DFT results

In experiments on CsPbBr3 (Pnma), the Young's modulus is 15.8 GPa. According to LAK, orthorhombic CsPbBr3 (Pnma) (remark: it relaxed far from the starting structure) has an aggregate shear modulus of 6.60 GPa, an aggregate Young's modulus of 17.8 GPa, an isotropic Poisson's ratio of 0.347, a C11 of 32.3 GPa, a C12 of 14.6 GPa and a C13 of 17.7 GPa.

According to PBE+D3, NaV2O4 (C2/c) (remark: in its own antiferromagnetic order) has a net magnetization of 0.00 μB/atom.

Experiment gives Yb2CdS4 (Fd-3m) a = 11.068 Å (spinel). At the r2SCAN+D4 level, Yb2CdS4 thiospinel shows an a-axis length of 11.082 Å.

In experiments on InAs (F-43m), the longitudinal speed of sound is 4.28 km/s, the transverse speed of sound is 2.35 km/s and the Debye temperature is 251 K (cubic). According to r2SCAN+rVV10, zinc-blende InAs (F-43m) has a longitudinal sound speed c_l of 4.19 km/s, a speed of sound (shear) of 2.26 km/s and a θ_D of 244 K.

Experimentally, RuGe (P213) has a = 4.846 Å (FeSi type, x-ray diffraction). At the r2SCAN-L level, B20 RuGe (P213) shows an a-axis length of 4.885 Å.

Experimentally, CsI (Pm-3m) has a band gap of 6.2 eV. According to r2SCANh, CsCl-type CsI has a calculated minimum direct band gap of 5.13 eV.

At the HISS level, antifluorite K2Se (Fm-3m) (at the r2SCAN+rVV10 geometry) shows a calculated minimum direct band gap of 3.54 eV.

In the lab, ZnWO4 (P2/c) shows a refractive index of 2.19 (single crystal, at 633 nm). According to revPBE, monoclinic ZnWO4 (remark: of the electrons alone, at long wavelengths) has an optical index n of 2.25 and a refractive index anisotropy (Δn) of 0.209.

In experiments on NaLuS2 (R-3m), the volume is 21.69 Å³/atom (300 K, diffraction). At the r2SCAN+D4 level, sodium lutetium sulfide (NaLuS2) (R-3m) shows a volume per atom of 21.4 A^3/atom.

At the r2SCAN+D3 level, KEuGeS4 (P2_1) (remark: without LO-TO splitting) shows an ω_max(Γ) of 409 cm-1.

According to revPBE+D3, delafossite LaCuO2 has a calculated bandgap energy of 2.58 eV.

At the vdW-DF3-opt2 level, neodymium aluminum germanide (NdAlGe) (I4_1md) shows a longitudinal sound speed c_l of 5.04 km/s, a speed of sound (shear) of 3.02 km/s and a θ_D of 353 K.